Relaxed structures from a DFT study of Ca on Al's site in LaAlO3 (R-3c)

They can include metastable forms and reference structures, such as a clean host or a free molecule. Learned potentials proposed many of the starting structures, and made any amorphous part.

A periodic cell (Al15CaLa16O48, charge -1), relaxed in DD-RSH-CAM:
80
Lattice="-5.3688 3.0997 8.7405 -5.3688 -3.0997 -8.7405 0 -6.1993 8.7405" pbc="T T T"
La -5.37 -3.095 -5.479
Al -2.685 -1.55 -4.369
O -5.221 -4.636 -3.284
O -6.777 -2.445 -3.274
O -4.093 -2.193 -3.258
Al -5.369 -3.099 -2.188
La -5.365 -6.153 -1.085
O -6.641 -4.011 -1.112
O -3.957 -3.747 -1.097
La -8.015 -1.574 -1.081
O -5.523 -1.56 -1.089
La -2.723 -1.563 -1.082
Al -2.685 -4.65 0.001
Al -5.37 0 0.001
Ca -0.001 0 0.001
O -6.785 -5.607 1.044
O -2.477 -3.06 1.032
O -7.804 -3.163 1.141
La -5.37 -3.102 1.104
O -6.829 -0.608 1.057
O -5.013 -7.574 1.191
O -4.081 -5.161 1.166
O -9.428 -1.155 1.209
O -4.208 -0.948 1.151
O -1.65 -0.539 1.228
Al -5.351 -6.155 2.217
Al -8.025 -1.589 2.219
Al -2.73 -1.555 2.219
O -6.646 -7.184 3.221
O -1.207 -2.167 3.233
O -8.269 0.026 3.249
La -8.071 -4.668 3.28
La -2.654 -4.654 3.285
O -5.622 -4.647 3.293
O -3.92 -2.554 3.27
O -6.58 -2.121 3.284
La -5.377 0.031 3.281
O -3.946 -6.744 3.385
O -9.239 -2.528 3.376
O -2.939 -0.055 3.402
Al -5.37 -3.1 4.371
Al -0.001 -3.1 4.371
Al -2.685 1.55 4.371
O -7.8 -6.144 5.341
O -1.5 -3.672 5.367
O -5.118 -1.553 5.45
O -6.793 0.544 5.357
La -5.362 -6.23 5.461
O -2.47 -6.226 5.494
O -4.16 -4.078 5.459
O -9.532 -4.033 5.509
O -6.82 -3.646 5.472
La -8.086 -1.547 5.459
La -2.668 -1.533 5.462
O -4.093 0.983 5.521
Al -8.009 -4.644 6.523
Al -2.714 -4.612 6.523
Al -5.389 -0.045 6.526
O -9.089 -5.661 7.515
O -1.311 -5.044 7.533
O -6.531 -5.251 7.591
La -5.369 -3.098 7.638
O -2.936 -3.036 7.601
O -6.659 -1.038 7.576
O -5.726 1.374 7.551
O -3.91 -5.592 7.686
O -8.263 -3.139 7.711
O -3.954 -0.593 7.698
Al -2.685 -1.55 8.741
La -8.016 -4.635 9.825
O -5.216 -4.64 9.831
La -2.723 -4.625 9.822
O -6.782 -2.453 9.84
La -5.375 -0.047 9.827
O -4.098 -2.189 9.854
Al -5.37 -3.101 10.931
O -6.646 -4.007 12
O -3.962 -3.755 12.016
O -5.518 -1.564 12.026
La -5.369 -3.104 14.221

A periodic cell (Al15CaLa16O48, net moment 1 μB), relaxed in DD-RSH-CAM:
80
Lattice="-5.3688 3.0997 8.7405 -5.3688 -3.0997 -8.7405 0 -6.1993 8.7405" pbc="T T T"
La -5.388 -3.068 -5.428
O -5.214 -4.623 -3.321
O -6.782 -2.425 -3.257
O -4.096 -2.189 -3.262
Al -5.356 -3.105 -2.188
La -7.982 -1.593 -1.163
La -5.379 -6.179 -1.082
O -6.629 -4.025 -1.128
O -3.953 -3.761 -1.116
O -5.517 -1.571 -1.076
La -2.704 -1.542 -1.082
Al -2.704 -4.656 -0.016
Al -8.044 -4.643 -0.007
Ca -10.703 -0.032 0.044
O -2.518 -3.061 1.016
O -6.909 -0.576 1.013
O -6.773 -5.583 1.052
O -7.8 -3.118 1.099
La -5.351 -3.112 1.091
O -5.013 -7.582 1.188
O -4.072 -5.182 1.16
O -4.256 -0.93 1.18
O -1.682 -0.548 1.199
O -9.566 -1.239 1.488
Al -5.343 -6.161 2.213
Al -7.935 -1.547 2.194
Al -2.743 -1.549 2.221
O -6.656 -7.16 3.218
O -1.243 -2.187 3.242
La -8.035 -4.712 3.251
O -5.599 -4.652 3.299
La -2.676 -4.653 3.301
O -9.294 -2.476 3.271
O -3.93 -2.545 3.269
O -6.59 -2.137 3.272
O -8.217 0.019 3.279
La -5.364 0.049 3.3
O -3.944 -6.762 3.375
O -2.922 -0.049 3.409
Al -5.367 -3.093 4.367
Al -0.065 -3.1 4.373
O -7.798 -6.134 5.327
O -9.462 -3.959 5.394
O -1.47 -3.682 5.411
O -5.136 -1.527 5.424
O -6.784 0.598 5.409
La -5.342 -6.208 5.465
O -2.48 -6.207 5.482
O -4.132 -4.046 5.466
O -6.793 -3.637 5.477
La -8.057 -1.521 5.491
La -2.682 -1.544 5.467
O -4.094 0.998 5.516
Al -7.996 -4.64 6.51
Al -2.698 -4.625 6.54
Al -5.376 -0.041 6.53
O -9.121 -5.659 7.472
O -1.297 -5.111 7.549
O -6.539 -5.262 7.577
La -5.35 -3.123 7.62
O -2.903 -3.066 7.629
O -6.66 -1.054 7.57
O -5.668 1.328 7.629
O -3.918 -5.594 7.684
O -8.272 -3.147 7.702
O -3.935 -0.631 7.662
Al -5.387 -6.196 8.739
La -8.001 -4.563 9.839
O -5.237 -4.628 9.822
La -2.726 -4.634 9.807
O -6.777 -2.429 9.836
La -5.453 -0.132 9.781
O -4.087 -2.182 9.863
Al -5.367 -3.098 10.935
O -6.642 -3.997 12
O -3.963 -3.755 12.009
O -5.533 -1.558 12.027
Al -8.046 -4.645 13.117
Al -2.687 -4.64 13.103
La -5.368 -3.086 14.222

A periodic cell (Al15CaLa16O48, net moment 1 μB), relaxed in HSE06:
80
Lattice="-5.3688 3.0997 8.7405 -5.3688 -3.0997 -8.7405 0 -6.1993 8.7405" pbc="T T T"
La -5.376 -3.096 -5.481
Al -5.366 -6.193 -4.372
Al -2.692 -1.55 -4.359
O -5.223 -4.631 -3.286
O -6.795 -2.462 -3.264
O -4.103 -2.187 -3.26
Al -5.365 -3.1 -2.192
La -5.408 -6.12 -1.095
O -6.648 -4 -1.096
O -3.963 -3.76 -1.096
O -5.521 -1.554 -1.092
La -2.714 -1.572 -1.072
La -7.983 -1.685 -1.037
Al -2.693 -4.664 0.005
O -2.474 -3.068 1.034
O -6.786 -5.626 1.063
La -5.341 -3.097 1.123
O -9.381 -1.138 1.148
O -4.178 -0.943 1.14
O -6.803 -0.608 1.08
O -5.03 -7.609 1.227
O -4.083 -5.169 1.176
O -7.787 -3.177 1.155
O -1.6 -0.544 1.202
Al -5.345 -6.143 2.23
Al -8.018 -1.58 2.218
Al -2.71 -1.552 2.206
O -1.21 -2.164 3.232
O -6.655 -7.101 3.339
La -8.073 -4.645 3.258
O -5.616 -4.623 3.291
La -2.657 -4.636 3.285
O -9.255 -2.511 3.344
O -3.916 -2.531 3.275
O -6.591 -2.118 3.299
O -8.28 0.029 3.251
La -5.371 0.01 3.282
O -3.943 -6.737 3.388
O -2.914 -0.04 3.365
Al -5.37 -3.097 4.377
Al -2.713 1.499 4.381
O -1.497 -3.672 5.367
La -8.091 -1.526 5.442
O -6.797 0.553 5.361
O -7.87 -6.175 5.459
La -5.32 -6.22 5.49
O -2.488 -6.225 5.498
O -4.153 -4.072 5.465
O -9.514 -4.005 5.498
O -6.823 -3.651 5.472
O -5.121 -1.561 5.452
La -2.675 -1.55 5.453
O -4.106 0.949 5.513
Al -7.995 -4.553 6.546
Al -2.703 -4.614 6.527
Al -5.397 -0.057 6.527
O -9.083 -5.806 7.281
O -1.281 -5.051 7.525
O -6.551 -5.229 7.617
O -2.911 -3.047 7.612
O -6.681 -1.078 7.559
O -5.738 1.343 7.587
O -3.906 -5.586 7.687
La -5.344 -3.096 7.654
O -3.962 -0.627 7.708
O -8.321 -3.192 7.756
Ca -10.698 -6.197 8.703
Al -5.367 -6.192 8.749
Al -2.685 -1.572 8.76
O -5.196 -4.641 9.848
La -2.711 -4.644 9.821
O -6.778 -2.458 9.841
La -5.377 -0.023 9.827
La -7.985 -4.625 9.902
O -4.093 -2.186 9.868
Al -5.357 -3.097 10.934
O -6.65 -4.015 11.996
O -3.956 -3.743 12.044
O -5.521 -1.566 12.034
La -5.401 -3.111 14.173

A periodic cell (Al15CaLa16O48, charge +1, net moment 2 μB), relaxed in HSE06 with forces of up to 0.11 eV/Å left:
80
Lattice="-5.3688 3.0997 8.7405 -5.3688 -3.0997 -8.7405 0 -6.1993 8.7405" pbc="T T T"
Ca -5.365 -3.13 -8.667
La -5.352 -3.061 -5.382
O -5.216 -4.625 -3.323
O -6.784 -2.429 -3.276
O -4.081 -2.186 -3.246
Al -5.363 -3.113 -2.19
La -7.988 -1.584 -1.162
La -2.74 -1.559 -1.154
La -5.366 -6.189 -1.078
O -6.635 -4.024 -1.136
O -3.955 -3.767 -1.115
O -5.523 -1.578 -1.082
Al -8.041 -4.626 -0.019
Al -2.694 -4.645 -0.015
Al -5.384 -0.006 -0.006
O -6.761 -5.555 1.044
O -2.464 -3.001 0.967
O -6.905 -0.589 1.013
O -4.992 -7.549 1.149
O -7.826 -3.111 1.093
La -5.371 -3.117 1.079
O -4.047 -5.139 1.189
O -4.231 -0.945 1.171
O -9.59 -1.227 1.487
O -1.668 -0.401 1.455
Al -5.335 -6.151 2.214
Al -7.95 -1.555 2.197
Al -2.756 -1.643 2.206
O -6.646 -7.141 3.213
La -8.036 -4.691 3.264
O -5.6 -4.654 3.305
La -2.663 -4.676 3.318
O -3.929 -2.551 3.267
O -9.296 -2.479 3.275
O -1.268 -2.227 3.256
O -6.589 -2.15 3.264
O -8.199 0.011 3.279
La -5.407 0.039 3.273
O -2.853 -0.032 3.312
O -3.943 -6.777 3.376
Al -8.027 -7.695 4.355
Al -5.365 -3.101 4.364
Al -0.055 -3.106 4.371
Al -8.037 1.55 4.37
O -7.819 -6.139 5.348
O -9.458 -3.962 5.412
O -1.444 -3.71 5.448
O -5.13 -1.547 5.417
O -6.779 0.592 5.407
O -4.077 0.921 5.425
La -5.35 -6.197 5.463
O -2.468 -6.213 5.482
O -4.121 -4.05 5.458
O -6.795 -3.652 5.477
La -2.666 -1.576 5.495
La -8.059 -1.54 5.485
Al -8.009 -4.642 6.521
Al -2.706 -4.636 6.543
Al -5.379 -0.06 6.521
O -9.157 -5.668 7.489
O -6.558 -5.274 7.58
O -1.339 -5.132 7.608
La -5.375 -3.125 7.602
O -2.908 -3.056 7.616
O -6.658 -1.054 7.56
O -5.664 1.352 7.611
O -3.937 -5.594 7.67
O -8.268 -3.152 7.714
O -3.937 -0.621 7.651
La -8.003 -4.568 9.827
O -5.244 -4.635 9.822
La -2.761 -4.532 9.77
O -6.767 -2.412 9.841
La -5.402 -0.163 9.783
O -4.072 -2.206 9.85
Al -5.367 -3.103 10.941
O -6.637 -4.002 12.002
O -3.95 -3.76 12
O -5.517 -1.572 12.037
La -5.36 -3.096 14.221

A periodic cell (Al15CaLa16O48, charge +1, net moment 2 μB), relaxed in DD-RSH-CAM with forces of up to 0.11 eV/Å left:
80
Lattice="-5.3688 3.0997 8.7405 -5.3688 -3.0997 -8.7405 0 -6.1993 8.7405" pbc="T T T"
La -5.366 -3.092 -5.481
Al -5.358 -6.188 -4.361
O -5.225 -4.631 -3.28
O -6.767 -2.452 -3.278
O -4.092 -2.184 -3.253
Al -5.363 -3.101 -2.199
La -5.413 -6.114 -1.083
O -6.658 -3.977 -1.1
O -3.966 -3.77 -1.095
O -5.491 -1.549 -1.086
La -7.921 -1.662 -1.033
La -2.83 -1.554 -1.029
O -6.781 -5.617 1.053
La -5.348 -3.12 1.14
O -2.496 -3.1 1.063
O -4.181 -0.936 1.142
O -6.801 -0.613 1.095
O -1.596 -0.634 1.135
O -5.064 -7.64 1.219
O -4.082 -5.209 1.162
O -7.796 -3.179 1.17
O -9.38 -1.122 1.165
Al -5.35 -6.159 2.221
Al -8.01 -1.587 2.229
Al -2.701 -1.563 2.2
O -1.212 -2.168 3.246
O -6.66 -7.08 3.338
La -8.056 -4.646 3.252
O -5.582 -4.626 3.289
La -2.673 -4.63 3.289
O -9.263 -2.495 3.344
O -3.918 -2.501 3.285
O -6.587 -2.143 3.306
O -8.192 0.015 3.346
La -5.332 -0.004 3.251
O -2.861 -0.025 3.312
O -3.949 -6.768 3.365
Al -2.722 -7.698 4.387
Al -5.364 -3.095 4.386
Al -2.704 1.486 4.37
O -1.469 -3.692 5.372
La -2.653 -1.547 5.436
O -7.887 -6.183 5.462
La -5.317 -6.205 5.485
O -2.518 -6.206 5.499
O -4.138 -4.054 5.457
O -9.484 -3.979 5.487
O -6.805 -3.685 5.481
La -8.106 -1.571 5.476
O -5.137 -1.563 5.462
O -6.767 0.622 5.453
O -4.072 0.887 5.48
Al -2.705 -4.597 6.53
Al -5.316 -0.113 6.541
Al -7.996 -4.562 6.554
O -9.095 -5.817 7.251
O -5.849 1.444 7.269
O -6.577 -5.251 7.638
O -1.321 -5.02 7.573
O -2.926 -2.992 7.583
O -6.654 -1.04 7.589
O -3.936 -5.545 7.698
O -8.298 -3.187 7.746
La -5.352 -3.108 7.67
O -3.992 -0.543 7.762
Ca -5.341 3.068 8.669
Al -5.382 -6.178 8.764
Al -8.052 -1.567 8.751
Al -2.692 -1.553 8.761
La -2.686 -4.656 9.818
La -7.994 -4.615 9.913
O -5.206 -4.649 9.866
O -6.774 -2.463 9.854
O -4.083 -2.204 9.866
La -5.375 -0.068 9.91
Al -5.352 -3.109 10.936
O -6.648 -4.009 12.023
O -5.505 -1.546 12.008
O -3.96 -3.746 12.051
La -5.394 -3.081 14.129
